Simulation summary

1. Ta3NbRu4 (space group I4/mmm), +0.8% uniaxial strain along [110]: DFT (r2SCAN) volume 15.9 Å³/atom
2. YbNi2As2 (space group I4/mmm): DFT (r2SCAN) (remark: doubtful) lattice constant c 9.904 Å
3. Mn2NiFeO6 (space group R3, no. 146): DFT (PBEsol) (remark: not the ground state; doubtful: the cell isn't fully relaxed) volume 9.4 Å³/atom
4. AlAsSSe3 (space group P1, no. 1), +1.6% strain along [010], no Poisson relaxation: DFT (r2SCAN) calculated band gap 1.25 eV
5. TaTl2KSe4 (space group I-42m, no. 121): PET-OMat-S (machine-learned potential) volume 33.3 Å³/atom
6. GaAl3SbAs3 (space group P3m1): DFT (PBEsol) bulk modulus 65 GPa
7. RuCo2Ni2Si10 (space group R3m): MS-B86bl calculated band gap 0.00 eV
8. C15 Ni2Sc: DFT (LDA) formation energy -0.58 eV/atom; vs measured: formation enthalpy = -129 kJ/mol (give or take 0.024, by direct synthesis calorimetry)
9. Co2Fe2Mn (space group Fmm2, no. 42), +3.38% [010]/[001] shear strain: DFT (PBEsol) density of states within about 0.2 eV of the Fermi level 1.259 states/eV per atom, spin polarisation near the Fermi level -5.59 %, largest spin moment on one atom 2.573 μB, energy relative to the unstrained cell 2.007 meV/atom, shear stress 1.711 GPa
10. GaVF3 (space group Pm-3m, no. 221): DFT (PBEsol) formation energy -1.99 eV/atom
11. SrCaAg2AsP (space group P-3m1), -1.5% biaxial strain in the (0001) plane: DFT (r2SCAN) energy relative to the unstrained cell 6.177 meV/atom, mean in-plane stress, positive in tension -2.908 GPa
12. BiAlO3 (space group C2/m, no. 12), (001) in-plane biaxial strain of +2%: DFT (PBEsol) mean electron effective mass 0.77 m_e
13. C12Cl8N4O2 (space group C2/m, no. 12): r²SCAN+D4 hole mass (harmonic mean over directions) 2.014 m_e
14. Mo13W2Ta (space group P4/mmm, no. 123): PET-MAD-S 1.6 (machine-learned potential) elastic constant C44 96.05 GPa, Poisson's ratio (Hill average) 0.272, longitudinal speed of sound in a polycrystal 5.192 km/s, transverse speed of sound in a polycrystal 2.907 km/s, elastic Debye temperature 382.8 K
15. La2CI2 (space group P-3m1), on the lattice of Y2CI2: r²SCAN+D3(BJ) shear modulus (Hill average) 31.43 GPa, Young's modulus (Hill average) 82.89 GPa, elastic constant C11 121.2 GPa, elastic constant C12 58.33 GPa, elastic constant C13 48.52 GPa
16. C2H6Zn (space group P2_1/c, no. 14), pressure: 3 GPa: rMGGAC mean electron effective mass 0.91 m_e